Calculated properties

HSE06 predicts that MgMnTeO6 [P312] (pressure: 6 GPa) (remark: not the ground state) has a calculated VBM–CBM gap of 3.75 eV. HSE06 gives AuCuCl6 [R-3] (remark: doubtful) a calculated VBM–CBM gap of 0.62 eV. B3LYP predicts that Mo3S5Se [R3] has a calculated VBM–CBM gap of 1.55 eV. HSE06 predicts that HfGeO4 [Cmmm] (under biaxial strain of -2.4% in the (100) plane) has a calculated VBM–CBM gap of 3.52 eV. HSE03 gives monoclinic NaNiO2 (under biaxial strain of +1.5% in the (001) plane) a calculated VBM–CBM gap of 1.56 eV. HSE06 predicts that Ca2YPt2PdGa3 [Amm2] (pressure: 3 GPa) has a calculated VBM–CBM gap of 0.00 eV. OFR2 predicts that FeI4 [I-42m] has a calculated VBM–CBM gap of 0.00 eV. PBEsol predicts that Fe2Co3 [P3m1] (-2% uniaxial strain along [0001]) has a calculated VBM–CBM gap of 0.00 eV. r²SCAN+rVV10 predicts that IrAg7 [Fm-3m] (at 6 GPa) has a calculated VBM–CBM gap of 0.00 eV. HSE06 predicts that 1T-PtTe2 has a calculated VBM–CBM gap of 0.00 eV. In the lab, PtTe2 (layered 1T, P-3m1) shows a band gap of 0.5 eV (monolayer, scanning tunneling spectroscopy). r²SCAN+rVV10+SOC predicts that C4H20Cl6Ir2O6 [P-1] (uniaxially strained by -3% along [100]) has a calculated VBM–CBM gap of 2.33 eV. evGW0@r²SCAN predicts that Bi2GeN2O2 [P-3m1] has a calculated VBM–CBM gap of 1.82 eV. HISS gives cubic Nb3Sn (uniaxially strained by +2.4% along [001]) a calculated VBM–CBM gap of 0.00 eV. Experiment gives unstrained Nb3Sn (A15, Pm-3n) a band gap of 0 eV (a metal, no gap). HSE06 predicts that UNi2Ge2 [I4/mmm] (+2% biaxial strain in the (100) plane) has a calculated VBM–CBM gap of 0.00 eV. Experiment gives unstrained UNi2Ge2 (ThCr2Si2 type, I4/mmm) a band gap of 0 eV (a metal, no gap). mBJ gives Pb2Sn2S3Te [Pmm2] (remark: doubtful: so small a gap may close between the k-points) a calculated VBM–CBM gap of 0.07 eV. HSE06 gives Al2SSe2 [I41md] a calculated VBM–CBM gap of 3.61 eV. HSE06 gives KAuC2N2 [R-3m] a calculated VBM–CBM gap of 4.76 eV. rVV10 predicts that C26H16O2 [P21/c] (at 0.5 GPa) has a calculated VBM–CBM gap of 1.69 eV. B3PW91 predicts that CCl3F3Sn [C2/m] has a calculated VBM–CBM gap of 5.74 eV. HSE06 predicts that Ag2V2TiSe6 [P-31m] has a calculated VBM–CBM gap of 0.00 eV. r²SCAN-L predicts that Zr3N [P6322] (at the lattice parameters of Ti3N) has a calculated VBM–CBM gap of 0.00 eV. HSE06 predicts that Ba3ZrTi2O9 [Amm2] (+1% biaxial strain in the (001) plane) has a calculated VBM–CBM gap of 3.49 eV. EV93 gives Na2H4InO4Cl [P4/nmm] a calculated VBM–CBM gap of 4.02 eV. optB88-vdW predicts that TaMo3Se3Te5 [P3m1] has a calculated VBM–CBM gap of 0.00 eV.